Q: What does r²SCAN give for Ti3Nb3Sn2 [R32] (remark: the magnetic order is undecided)?
A: The maximum local moment m_max is 0.35 Bohr magnetons, the magnetisation μ_0M is 0.14 T, the magnitude of the spin polarisation P at the Fermi energy is 9 % and the lowest energy among non-FM spin configurations, referenced to FM is 5 meV per magnetic atom.

Task: estimate the r²SCAN result for Co4GaGe3 [R3].
Answer: maximum local moment m_max 0.89 Bohr magnetons, magnetisation μ_0M 0.36 T, magnitude of the spin polarisation P at the Fermi energy 100 % and lowest energy among non-FM spin configurations, referenced to FM 15 meV per magnetic atom

Q: What does r²SCAN give for Zr4FeRh [I422]?
A: The maximum local moment m_max is 2.53 Bohr magnetons, the magnetisation μ_0M is 0.22 T, the magnitude of the spin polarisation P at the Fermi energy is 3 % and the lowest energy among non-FM spin configurations, referenced to FM is 17 meV per magnetic atom.

Q: What does r²SCAN give for MnPd2 [Pnma]?
A: The maximum local moment m_max is 4.16 Bohr magnetons, the magnetisation μ_0M is 0.00 T, the magnitude of the spin polarisation P at the Fermi energy is 0.00 % and the lowest energy among non-FM spin configurations, referenced to FM is -88 meV per magnetic atom.
In experiments on it, the ordered moment is 4 μB (orthorhombic, powder, for Mn, sample with 32 at% Mn, neutron diffraction).

Task: estimate the r²SCAN result for Ce5Ga2Ge [I4/mcm] (remark: the magnetic order is undecided).
Answer: maximum local moment m_max 1.23 Bohr magnetons, magnetisation μ_0M 0.39 T, magnitude of the spin polarisation P at the Fermi energy 43 % and lowest energy among non-FM spin configurations, referenced to FM 1 meV per magnetic atom

Task: estimate the r²SCAN result for MnCu8 [I4/mmm].
Answer: maximum local moment m_max 3.91 Bohr magnetons, magnetisation μ_0M 0.00 T, magnitude of the spin polarisation P at the Fermi energy 0.00 % and lowest energy among non-FM spin configurations, referenced to FM -33 meV per magnetic atom

Q: What does r²SCAN give for Ti10Sn3Sb3 [P-62m]?
A: The maximum local moment m_max is 0.43 Bohr magnetons, the magnetisation μ_0M is 0.09 T, the magnitude of the spin polarisation P at the Fermi energy is 1 % and the lowest energy among non-FM spin configurations, referenced to FM is 11 meV per magnetic atom.

Q: What does r2SCAN+U give for CaMo2O4 [Fd-3m]?
A: The maximum local moment m_max is 1.77 Bohr magnetons, the magnetisation μ_0M is 0.00 T and the lowest energy among non-FM spin configurations, referenced to FM is -81 meV per magnetic atom.

Task: estimate the r²SCAN result for Fe5Al4Si [P4/mmm] (remark: the magnetic order is undecided).
Answer: maximum local moment m_max 2.56 Bohr magnetons, magnetisation μ_0M 0.26 T, magnitude of the spin polarisation P at the Fermi energy 22 % and lowest energy among non-FM spin configurations, referenced to FM -44 meV per magnetic atom

Task: estimate the r²SCAN result for rhombohedral Y2Fe17 [R-3m].
Answer: maximum local moment m_max 2.91 Bohr magnetons, magnetisation μ_0M 1.92 T, magnitude of the spin polarisation P at the Fermi energy 47 % and lowest energy among non-FM spin configurations, referenced to FM 151 meV per magnetic atom
In the lab, it shows an ordered moment of 2.23 μB (for Fe, 10 K, neutron powder diffraction) and a saturation moment per atom of 1.79 μB (Th2Zn17 type).

Q: What does r²SCAN give for Mn23B6 [Fm-3m] (remark: the magnetic order is undecided)?
A: The maximum local moment m_max is 3.58 Bohr magnetons, the magnetisation μ_0M is 0.24 T and the magnitude of the spin polarisation P at the Fermi energy is 35 %.

Q: What does r²SCAN give for CeOs2B2 [Fddd] (remark: the magnetic order is undecided)?
A: The maximum local moment m_max is 0.54 Bohr magnetons, the magnetisation μ_0M is 0.07 T, the magnitude of the spin polarisation P at the Fermi energy is 66 % and the lowest energy among non-FM spin configurations, referenced to FM is 1 meV per magnetic atom.

Q: What does r²SCAN give for π-gadolinium borate [C2/c] (remark: the magnetic order is undecided)?
A: The maximum local moment m_max is 6.87 Bohr magnetons, the magnetisation μ_0M is 0.00 T and the lowest energy among non-FM spin configurations, referenced to FM is -2 meV per magnetic atom.
When it is measured, the saturation moment per atom is 1.32 μB (powder, 2 K, magnetisation saturated in 9 T).

Task: estimate the r2SCAN+U result for vanadium(III) oxide (V2O3) [C2/c] (remark: the magnetic order is undecided).
Answer: maximum local moment m_max 1.46 Bohr magnetons and magnetisation μ_0M 0.00 T
Experimentally, it has an ordered moment of 1.25 μB (monoclinic, for V, antiferromagnetic phase).

Q: What does r²SCAN give for Ti2FeRu3Rh2B2 [P2/m]?
A: The maximum local moment m_max is 3.32 Bohr magnetons, the magnetisation μ_0M is 0.03 T, the magnitude of the spin polarisation P at the Fermi energy is 6 % and the lowest energy among non-FM spin configurations, referenced to FM is -26 meV per magnetic atom.
Measurements on Ti2FeRu3Rh2B2 (P4/mbm) find a saturation moment per atom of 0.17 μB (5 K, at 7 T).

Task: estimate the r²SCAN result for Fe7Co [Im-3m].
Answer: maximum local moment m_max 2.82 Bohr magnetons, magnetisation μ_0M 2.55 T, magnitude of the spin polarisation P at the Fermi energy 64 % and lowest energy among non-FM spin configurations, referenced to FM 181.1 meV per magnetic atom

Q: What does r²SCAN give for MnNi3 [I4/mmm]?
A: The maximum local moment m_max is 3.53 Bohr magnetons, the magnetisation μ_0M is 1.47 T, the magnitude of the spin polarisation P at the Fermi energy is 66 % and the lowest energy among non-FM spin configurations, referenced to FM is 14 meV per magnetic atom.
Measurements on MnNi3 (Cu3Au(L1_2) type, ordered, Pm-3m) find a saturation magnetisation of 1.09 T (extrapolated to 0 K, highest reported value). Measurements on MnNi3 (phase not stated) find an ordered moment of 3.2 μB (for Mn, ordered alloy, approximate, neutron diffraction and magnetization).

Task: estimate the r2SCAN+U+rVV10 result for CaV2O5 [Pmmn].
Answer: maximum local moment m_max 0.71 Bohr magnetons, magnetisation μ_0M 0.00 T and lowest energy among non-FM spin configurations, referenced to FM -16 meV per magnetic atom

Q: What does r2SCAN+U give for Li2Mn3Si2O8 [P1]?
A: The maximum local moment m_max is 4.10 Bohr magnetons, the magnetisation μ_0M is 0.00 T and the lowest energy among non-FM spin configurations, referenced to FM is -34 meV per magnetic atom.

Task: estimate the r²SCAN result for V2Mn3Ga [Cmmm].
Answer: maximum local moment m_max 3.16 Bohr magnetons, magnetisation μ_0M 0.59 T and magnitude of the spin polarisation P at the Fermi energy 39 %

Task: estimate the r2SCAN+U result for Li2MnB5O10 [P21/c] (remark: the magnetic order is undecided).
Answer: maximum local moment m_max 3.21 Bohr magnetons, magnetisation μ_0M 0.00 T and lowest energy among non-FM spin configurations, referenced to FM -1 meV per magnetic atom

Q: What does r2SCAN+rVV10 give for CoNbTe2 [P21/c]?
A: The maximum local moment m_max is 1.24 Bohr magnetons, the magnetisation μ_0M is 0.00 T, the magnitude of the spin polarisation P at the Fermi energy is 0.00 % and the lowest energy among non-FM spin configurations, referenced to FM is -7 meV per magnetic atom.

Task: estimate the r2SCAN+rVV10 result for W2MnB2 [P4/mbm].
Answer: maximum local moment m_max 2.40 Bohr magnetons, magnetisation μ_0M 0.00 T, magnitude of the spin polarisation P at the Fermi energy 0.00 % and lowest energy among non-FM spin configurations, referenced to FM -39 meV per magnetic atom

Q: What does r²SCAN give for Mg3Cr2S6 [P-31c]?
A: The maximum local moment m_max is 2.75 Bohr magnetons, the magnetisation μ_0M is 0.00 T and the lowest energy among non-FM spin configurations, referenced to FM is -2.7 meV per magnetic atom.

Q: What does r²SCAN give for Sc2Mn3Ir [C2/m] (remark: the magnetic order is undecided)?
A: The maximum local moment m_max is 3.37 Bohr magnetons, the magnetisation μ_0M is 0.28 T, the magnitude of the spin polarisation P at the Fermi energy is 0.00 % and the lowest energy among non-FM spin configurations, referenced to FM is -215 meV per magnetic atom.

Task: estimate the r2SCAN+U result for SrMnF5 [C2/c].
Answer: maximum local moment m_max 3.25 Bohr magnetons, magnetisation μ_0M 0.00 T and lowest energy among non-FM spin configurations, referenced to FM -24 meV per magnetic atom

Q: What does r²SCAN give for Hf2Mn [Fd-3m]?
A: The maximum local moment m_max is 3.04 Bohr magnetons, the magnetisation μ_0M is 0.00 T, the magnitude of the spin polarisation P at the Fermi energy is 0.00 % and the lowest energy among non-FM spin configurations, referenced to FM is -120 meV per magnetic atom.

Task: estimate the HSE06 result for BaW2O6 [Cmcm].
Answer: maximum local moment m_max 0.20 Bohr magnetons and magnetisation μ_0M 0.08 T

Task: estimate the r2SCAN+U result for V4Mo2O13 [C2/m].
Answer: maximum local moment m_max 0.95 Bohr magnetons, magnetisation μ_0M 0.30 T, magnitude of the spin polarisation P at the Fermi energy 100 % and lowest energy among non-FM spin configurations, referenced to FM 10 meV per magnetic atom

Q: What does r2SCAN+U give for SnV6O12 [R-3] (remark: the magnetic order is undecided)?
A: The maximum local moment m_max is 1.36 Bohr magnetons, the magnetisation μ_0M is 0.61 T and the magnitude of the spin polarisation P at the Fermi energy is 100 %.

Q: What does r²SCAN give for B20 cobalt monogermanide [P213] (remark: the magnetic order is undecided)?
A: The maximum local moment m_max is 0.50 Bohr magnetons, the magnetisation μ_0M is 0.00 T, the magnitude of the spin polarisation P at the Fermi energy is 0.00 % and the lowest energy among non-FM spin configurations, referenced to FM is -3 meV per magnetic atom.

Task: estimate the r²SCAN result for PbNbF6 [C2/m] (remark: the magnetic order is undecided).
Answer: maximum local moment m_max 0.49 Bohr magnetons, magnetisation μ_0M 0.07 T and lowest energy among non-FM spin configurations, referenced to FM 0.0 meV per magnetic atom